Computed values

## V3B2 in P4/mbm
r²SCAN results
average volume per atom: 10 Å^3/atom
measured: volume = 10.02 Å³/atom (diffraction)

## hexagonal Mg2PBr in P-6m2, hexagonal
AM05 results
average volume per atom: 25 Å^3/atom

## LiDyS2 in R-3m
PBE results
average volume per atom: 20 Å^3/atom

## monoclinic AlIn4As3Sb2 in Cm, monoclinic
PET-MAD-S 1.6 (machine-learned potential) results
average volume per atom: 30 Å^3/atom

## tetragonal titanium(IV) oxide in P42/nmc, tetragonal
PBEsol results
average volume per atom: 10 Å^3/atom
measured: TiO2 (P42/mnm): volume = 10.39 Å³/atom (300 K, diffraction)

## cubic barium metatitanate
PBE results
average volume per atom: 13 Å^3/atom
measured: volume = 13.61 Å³/atom (diffraction)

## monoclinic Ti2W3 in C2/m, monoclinic
PBEsol results
average volume per atom: 16 Å^3/atom

## rhombohedral Zr3CP in R3c, rhombohedral
PET-OMAD-S (machine-learned potential) results
average volume per atom: 17 Å^3/atom

## LaGe2NbO8 in I-4m2
r²SCAN results
average volume per atom: 13 Å^3/atom

## cubic Co4Cu7Si in P-43m, cubic
PBE results
average volume per atom: 14 Å^3/atom

## orthorhombic CdHg2ZnS4 in Amm2, orthorhombic
Stillinger-Weber (force field) results
average volume per atom: 24 Å^3/atom

## beta-zirconium chloronitride
r2SCAN+rVV10 results
average volume per atom: 17 Å^3/atom
measured: volume = 17.29 Å³/atom (diffraction)

## orthorhombic SnSiO4 in Cmmm, orthorhombic
rigid-ion Morse (force field) results
average volume per atom: 10 Å^3/atom

## monoclinic Ir2GeSi in P21, monoclinic
SevenNet-l3i5 (machine-learned potential) results
average volume per atom: 15 Å^3/atom

## ScAl3O6 in P-3m1
PBE results
average volume per atom: 10 Å^3/atom

## monoclinic In2Ga4As5N in Cm, monoclinic
PBE results
average volume per atom: 23 Å^3/atom

## rhombohedral LaYGeI2 in R3m, rhombohedral
LDA results
average volume per atom: 33 Å^3/atom

## SnSi3O8 in Pmmm
AM05 results
average volume per atom: 9 Å^3/atom

## ScTaO4 in I-4m2
SevenNet-0 (machine-learned potential) results
average volume per atom: 14 Å^3/atom

## monoclinic Ni2Cu3Au3 in P2/m, monoclinic
PET-OMat-S (machine-learned potential) results
average volume per atom: 14 Å^3/atom

## FeNiB2 in Amm2
MACE-MPA-0 (machine-learned potential) results
average volume per atom: 8 Å^3/atom

## orthorhombic vanadium(IV) carbide in Immm, orthorhombic
GFN1-xTB (tight binding) results
average volume per atom: 9 Å^3/atom
measured: VC (Fm-3m): volume = 9.14 Å³/atom (diffraction)

## cubic gallium(III) fluoride in Pm-3m, cubic
PBEsol results
average volume per atom: 14 Å^3/atom
measured: GaF3 (R-3c): volume = 11.77 Å³/atom (293 K, diffraction)

## monoclinic Y2ScInGa2N6 in Cm, monoclinic
PBEsol results
average volume per atom: 12 Å^3/atom

## monoclinic Pb2SSe in Cm, monoclinic
revTPSS results
average volume per atom: 28 Å^3/atom

## Hg4SeTe2S in Pm
PBEsol results
average volume per atom: 31 Å^3/atom

## Zn4SnSiGe2N8 in P1
PET-OMat-S (machine-learned potential) results
average volume per atom: 12 Å^3/atom

## tetragonal cesium lithium lanthanum chloride in I4/mmm, tetragonal
PBE results
average volume per atom: 32 Å^3/atom

## GaAlAsP in I212121
LDA results
average volume per atom: 21 Å^3/atom

## orthorhombic MgZnO2 in Pmc21, orthorhombic
PBEsol results
average volume per atom: 12 Å^3/atom

## cubic copper tantalum selenide in P-43m, cubic
PET-OMat-S (machine-learned potential) results
average volume per atom: 23 Å^3/atom

## rutile tin(IV) oxide
PBEsol results
average volume per atom: 12 Å^3/atom
measured: volume = 11.91 Å³/atom (diffraction)